When orthorhombic WMoGeSi₃ in No. 38 is calculated with PET-OMat-S (machine-learned potential), the Hill-averaged shear modulus GH is 147.5 GPa and the Young's modulus E in the Hill approximation is 353.7 GPa.
When rhombohedral Mg₂SnSiO₆ in No. 146 is calculated with MACE-MPA-0 (machine-learned potential), the Hill-averaged shear modulus GH is 84.72 GPa, the Young's modulus E in the Hill approximation is 214.9 GPa, the c11 is 323.0 GPa, the c12 is 125.0 GPa, the c13 is 66.64 GPa and the c33 is 253.8 GPa.
We ran SevenNet-0 (machine-learned potential) on orthorhombic CrAsO₄ in No. 63 (remark: not the ground state) and found that its Hill-averaged shear modulus GH is 46.47 GPa, its Young's modulus E in the Hill approximation is 118.7 GPa, its ν_VRH is 0.277, its longitudinal acoustic velocity (polycrystalline average) is 5.815 km s⁻¹, its vt (polycrystal) is 3.232 km s⁻¹ and its θD^el is 469.7 K.
When trigonal MgGeN₂ in No. 156 is calculated with LDA, the Hill-averaged shear modulus GH is 78.48 GPa, the Young's modulus E in the Hill approximation is 199.3 GPa, the c11 is 266.9 GPa, the c12 is 100.2 GPa, the c13 is 65.36 GPa and the c33 is 302.1 GPa.
We ran PET-OMat-S (machine-learned potential) on tetragonal Ni₁₂CdAl₃ in No. 123 and found that its Hill-averaged shear modulus GH is 71.88 GPa, its Young's modulus E in the Hill approximation is 189.4 GPa, its c11 is 224.9 GPa, its c12 is 146.1 GPa, its c13 is 148.1 GPa and its c33 is 223.9 GPa.
When W2Mo2Se5Te3 in P3m1 is calculated with PET-OMat-S+D3(BJ) (machine-learned potential), the Hill-averaged shear modulus GH is 33.86 GPa, the Young's modulus E in the Hill approximation is 84.15 GPa, the c11 is 156.9 GPa, the c12 is 46.79 GPa, the c13 is 17.27 GPa and the c33 is 66.98 GPa.
We ran PBEsol on trigonal LaLuO₃ in No. 156 and found that its Hill-averaged shear modulus GH is 30.28 GPa, its Young's modulus E in the Hill approximation is 84.61 GPa, its c11 is 225.1 GPa, its c12 is 157.6 GPa, its c13 is 90.86 GPa and its c33 is 158.7 GPa.
When cubic LiAg₇ in No. 225 is calculated with GFN1-xTB (tight binding), the Hill-averaged shear modulus GH is 21.87 GPa, the Young's modulus E in the Hill approximation is 60.92 GPa, the c11 is 113.3 GPa, the c12 is 85.33 GPa, the c44 is 29.54 GPa and the ν_VRH is 0.393.
We ran PET-MAD-S 1.6 (machine-learned potential) on monoclinic TiWCN in No. 8 and found that its Hill-averaged shear modulus GH is 128.2 GPa, its Young's modulus E in the Hill approximation is 330.0 GPa, its ν_VRH is 0.287, its longitudinal acoustic velocity (polycrystalline average) is 6.375 km s⁻¹, its vt (polycrystal) is 3.483 km s⁻¹ and its θD^el is 534.6 K.
We ran SevenNet-0 (machine-learned potential) on Mg2GeSiO6 in R3 and found that its Hill-averaged shear modulus GH is 93.72 GPa, its Young's modulus E in the Hill approximation is 238.8 GPa, its c11 is 357.4 GPa, its c12 is 140.2 GPa, its c13 is 78.88 GPa and its c33 is 293.9 GPa.
We ran PET-MAD-S 1.6 (machine-learned potential) on omega-phase Ti and found that its Hill-averaged shear modulus GH is 55.94 GPa, its Young's modulus E in the Hill approximation is 142.2 GPa, its c11 is 178.3 GPa, its c12 is 78.46 GPa, its c13 is 48.10 GPa and its c33 is 225.7 GPa. Experimentally, it has a shear modulus of 60 GPa (polycrystal, resonant ultrasound), a Young's modulus of 152 GPa (polycrystal, resonant ultrasound), a C11 of 178.9 GPa (300 K, measured polycrystal stiffness), a C12 of 90.2 GPa (300 K, measured polycrystal stiffness), a C13 of 60.8 GPa (300 K, measured polycrystal stiffness) and a C33 of 228.4 GPa (300 K, measured polycrystal stiffness).
We ran PBE on 2H-SiC and found that its Hill-averaged shear modulus GH is 182.9 GPa, its Young's modulus E in the Hill approximation is 427.4 GPa, its energy per atom referenced to the R3̄m structure is -321.3 meV per atom, its ν_VRH is 0.168 and its Vickers hardness (empirical model) is 27.62 GPa. When SiC (alpha, P63mc) is measured, the shear modulus is 180 GPa (ceramic, 298 K, sintered, nearly fully dense, B and C sintering aids). When SiC (hexagonal, P63mc) is measured, the Young's modulus is 400 GPa. When SiC (phase not stated) is measured, the Poisson's ratio is 0.14 (ceramic) and the Vickers hardness is 25 GPa (ceramic, hot-pressed).
When rhombohedral ZrSSe in No. 160 (at the lattice parameters of SnSSe) is calculated with PET-OMat-S (machine-learned potential), the Hill-averaged shear modulus GH is 22.42 GPa, the Young's modulus E in the Hill approximation is 55.15 GPa, the c11 is 67.17 GPa, the c12 is 18.18 GPa, the c13 is 15.86 GPa and the c33 is 72.09 GPa.
We ran EAM (force field) on orthorhombic PdCo₃ in No. 47 and found that its Hill-averaged shear modulus GH is 55.15 GPa, its Young's modulus E in the Hill approximation is 149.8 GPa, its ν_VRH is 0.358, its longitudinal acoustic velocity (polycrystalline average) is 5.104 km s⁻¹, its vt (polycrystal) is 2.398 km s⁻¹ and its θD^el is 348.5 K.
We ran Stillinger-Weber (force field) on trigonal Hg₃Zn₅S₈ in No. 156 and found that its Hill-averaged shear modulus GH is 27.63 GPa, its Young's modulus E in the Hill approximation is 74.94 GPa, its c11 is 130.3 GPa, its c12 is 67.66 GPa, its c13 is 64.17 GPa and its c33 is 127.8 GPa.
We ran MACE-MPA-0+D3(BJ) (machine-learned potential) on rhombohedral Ga₂Al₃P₂As₃ in No. 160 and found that its Hill-averaged shear modulus GH is 38.32 GPa, its Young's modulus E in the Hill approximation is 100.2 GPa, its c11 is 147.0 GPa, its c12 is 62.30 GPa, its c13 is 51.66 GPa and its c33 is 157.7 GPa.
We ran MACE-MPA-0 (machine-learned potential) on cubic PtCu₃ in No. 221 (at the lattice parameters of PtNi₃) and found that its Hill-averaged shear modulus GH is 71.22 GPa, its Young's modulus E in the Hill approximation is 192.6 GPa, its c11 is 263.5 GPa, its c12 is 193.5 GPa, its c44 is 114.2 GPa and its ν_VRH is 0.352.
When C15 CaAl2 in Fd-3m is calculated with PET-OMat-S (machine-learned potential), the Hill-averaged shear modulus GH is 47.32 GPa, the Young's modulus E in the Hill approximation is 109.8 GPa, the c11 is 108.1 GPa, the c12 is 26.83 GPa, the c44 is 52.38 GPa and the ν_VRH is 0.161. As measured, CaAl2 (Fd-3m) has a Young's modulus of 85.5 GPa (nanoindentation) and a C11 of 97 GPa.
When CdTe is calculated with r2SCAN, the Hill-averaged shear modulus GH is 14.43 GPa, the Young's modulus E in the Hill approximation is 38.74 GPa, the c11 is 52.48 GPa, the c12 is 35.29 GPa and the c44 is 20.40 GPa. When it is measured, the shear modulus is 14 GPa (polycrystal, 298 K), the Young's modulus is 38.4 GPa, the C11 is 53.8 GPa (293 K), the C12 is 38.3 GPa (cubic, single crystal, 77 K, ultrasonic or resonance frequency) and the C44 is 19.94 GPa (zincblende, 298 K).
We ran SevenNet-l3i5 (machine-learned potential) on tetragonal Mg₂SnPBr₃ in No. 123 and found that its Hill-averaged shear modulus GH is 24.47 GPa, its Young's modulus E in the Hill approximation is 63.39 GPa, its c11 is 101.7 GPa, its c12 is 28.52 GPa, its c13 is 24.31 GPa and its c33 is 106.3 GPa.
When FeNiO2 in P4/mmm is calculated with MACE-MPA-0 (machine-learned potential), the Hill-averaged shear modulus GH is 69.65 GPa, the Young's modulus E in the Hill approximation is 187.0 GPa, the c11 is 291.4 GPa, the c12 is 140.3 GPa, the c13 is 159.6 GPa and the c33 is 275.8 GPa.
We ran MACE-MPA-0 (machine-learned potential) on LiBiO3 in R-3c and found that its Hill-averaged shear modulus GH is 50.54 GPa, its Young's modulus E in the Hill approximation is 130.6 GPa, its c11 is 179.9 GPa, its c12 is 76.35 GPa, its c13 is 70.35 GPa and its c33 is 153.0 GPa.
When cubic Mg₃CuO₄ in No. 221 (at the lattice parameters of Mg₃CdO₄) is calculated with MACE-MPA-0 (machine-learned potential), the Hill-averaged shear modulus GH is 55.19 GPa, the Young's modulus E in the Hill approximation is 136.3 GPa, the c11 is 115.7 GPa, the c12 is 70.47 GPa, the c44 is 98.79 GPa and the ν_VRH is 0.234.
We ran PET-MAD-S 1.6 (machine-learned potential) on tetragonal SrCaAsBr in No. 123 and found that its Hill-averaged shear modulus GH is 30.57 GPa, its Young's modulus E in the Hill approximation is 73.22 GPa, its ν_VRH is 0.198, its longitudinal acoustic velocity (polycrystalline average) is 4.510 km s⁻¹, its vt (polycrystal) is 2.768 km s⁻¹ and its θD^el is 294.7 K.
When Li6CaCl8 in Fm-3m is calculated with SevenNet-0 (machine-learned potential), the Hill-averaged shear modulus GH is 16.62 GPa, the Young's modulus E in the Hill approximation is 42.02 GPa, the c11 is 46.20 GPa, the c12 is 21.37 GPa, the c44 is 20.22 GPa and the ν_VRH is 0.264.
We ran PET-MAD-S 1.6 (machine-learned potential) on hexagonal TaNbVN₃ in No. 174 and found that its Hill-averaged shear modulus GH is 158.0 GPa, its Young's modulus E in the Hill approximation is 394.8 GPa, its c11 is 463.0 GPa, its c12 is 206.9 GPa, its c13 is 110.5 GPa and its c33 is 581.8 GPa.
When tetragonal Mg₅SSe₄ in No. 119 is calculated with PET-OMAD-S (machine-learned potential), the Hill-averaged shear modulus GH is 13.28 GPa, the Young's modulus E in the Hill approximation is 36.43 GPa, the c11 is 69.98 GPa, the c12 is 30.67 GPa, the c13 is 42.09 GPa and the c33 is 57.30 GPa.
We ran PBE+D4 on Ga2PAs in P-4m2 (on the lattice of Al2PAs) and found that its Hill-averaged shear modulus GH is 47.63 GPa, its Young's modulus E in the Hill approximation is 118.1 GPa, its c11 is 148.4 GPa, its c12 is 25.12 GPa and its c13 is 53.75 GPa.
When tetragonal InCuO in No. 95 is calculated with PBEsol, the Hill-averaged shear modulus GH is 3.08 GPa, the Young's modulus E in the Hill approximation is 9.06 GPa, the c11 is 59.22 GPa, the c12 is 53.11 GPa, the c13 is 45.24 GPa and the c33 is 48.88 GPa.
We ran PET-OMat-S (machine-learned potential) on orthorhombic VZr₂CN₂ in No. 71 and found that its Hill-averaged shear modulus GH is 144.4 GPa and its Young's modulus E in the Hill approximation is 357.4 GPa.
When monoclinic Pt₃Co₂Al₅ in No. 12 is calculated with PET-OMat-S (machine-learned potential), the Hill-averaged shear modulus GH is 57.98 GPa, the Young's modulus E in the Hill approximation is 156.2 GPa, the ν_VRH is 0.347, the longitudinal acoustic velocity (polycrystalline average) is 4.907 km s⁻¹, the vt (polycrystal) is 2.377 km s⁻¹ and the θD^el is 333.5 K.
When cubic TiSiO₄ in No. 216 is calculated with MACE-MPA-0+D3(BJ) (machine-learned potential), the Hill-averaged shear modulus GH is 25.99 GPa, the Young's modulus E in the Hill approximation is 72.10 GPa, the c11 is 127.8 GPa, the c12 is 95.70 GPa, the c44 is 35.92 GPa and the ν_VRH is 0.387.